Computed values

Within HSE06, 2H-CuScO2 (space group P63/mmc) (temperature: 300) is found to have a κ_L along c at 300 K (HSE06, phonon BTE) of 49.37 W/m-K. Within HSE06, InGa5N6 (space group P31m) (temperature: 300) is found to have a κ_L along c at 300 K (HSE06, phonon BTE) of 98.01 W/m-K. YHSe (space group P-6m2) (temperature: 300, grain: 20) was studied in HSE06, where its κ_L along c at 300 K (HSE06, phonon BTE) equals 29.82 W/m-K. Within HSE06, LiCu2TaS4 (space group P-42m) (temperature: 300) is found to have a κ_L along c at 300 K (HSE06, phonon BTE) of 1.93 W/m-K. Within HSE06, Y2O2Te (space group P-3m1) (temperature: 300) is found to have a κ_L along c at 300 K (HSE06, phonon BTE) of 9.35 W/m-K. Mg2SeS (space group P-4m2) (temperature: 300) was studied in HSE06, where its κ_L along c at 300 K (HSE06, phonon BTE) equals 17.35 W/m-K. ScAl3N4 (space group P3m1) (temperature: 300, grain: 20) was studied in HSE06, where its κ_L along c at 300 K (HSE06, phonon BTE) equals 45.74 W/m-K. SrCu2O2 (space group I41/amd) (temperature: 300) was studied in HSE06, where its κ_L along c at 300 K (HSE06, phonon BTE) equals 2.57 W/m-K. Within HSE06, Sn2GeRuS4 (space group P1) (temperature: 300) is found to have a κ_L along c at 300 K (HSE06, phonon BTE) of 10.38 W/m-K. Within HSE06, Cs2KSc(BO3)2 (space group P21) (temperature: 300) is found to have a κ_L along c at 300 K (HSE06, phonon BTE) of 0.53 W/m-K. In experiments on KTaO3 (Pm-3m), the thermal conductivity is 13.1 W/(m K) (300 K). Within HSE06, perovskite KTaO3 (temperature: 300) is found to have a κ_L along c at 300 K (HSE06, phonon BTE) of 6.43 W/m-K. Experiment gives BeO (P63mc) a thermal conductivity of 260 W/(m K) (wurtzite). Within HSE06, wurtzite BeO (space group P63mc) (temperature: 300) is found to have a κ_L along c at 300 K (HSE06, phonon BTE) of 382.53 W/m-K.